When YSc2In2N5 in R-3m (R-3m order with 0% unlike pairs) is calculated with DFT (PBEsol), the atomic volume is 12.4 Å³/atom.

We ran revPBE on bcc Fe in No. 229 and found that its atomic volume is 11.6 Å³/atom. Experimentally, it has a volume of 11.78 Å³/atom (diffraction).